compound & symmetry & system & theory & remark & E_form [eV atom⁻¹] & measured \\
\hline
Ti6GeSb & C2/m & superlattice with 2/2 periodicity & WC & - & -0.4 & - \\
ZrTiTa2Co2 & Cmme & 2 + 2 superlattice & DFT-PBEsol & - & -0.2 & - \\
Hf4GaSn & Pbcm & 2 + 2 superlattice & DFT (r2SCAN) & - & -0.4 & - \\
NiPt2Zn & P4/mmm & - & AM05 & doubtful: it includes the strain energy of another functional's geometry & -0.3 & - \\
CdAlPd2 & Fm-3m & - & vdW-DF2 & doubtful: it includes the strain energy of another functional's geometry & -0.4 & - \\
Cu2As2SeS & Pmc21 & 1 + 1 superlattice & DFT (r2SCAN) & - & -0.2 & - \\
V2InC & P63/mmc & - & DFT (r2SCAN) & - & -0.5 & - \\
B2 ScPd & - & - & OFR2 & doubtful: it includes the strain energy of another functional's geometry & -0.9 & formation enthalpy = -179 kJ/mol \\
Hf4MnFeIr2 & P4/mmm & 1 + 1 superlattice & DFT-PBEsol & - & -0.7 & - \\
Ba2Sr3Pd & Immm & - & DFT (r2SCAN) & - & -0.2 & - \\
Ta2Cu3Ni3 & P-6m2 & - & DFT-PBEsol & - & -0.1 & - \\
WCo & Pmma & - & DFT (r2SCAN) & - & 0.2 & - \\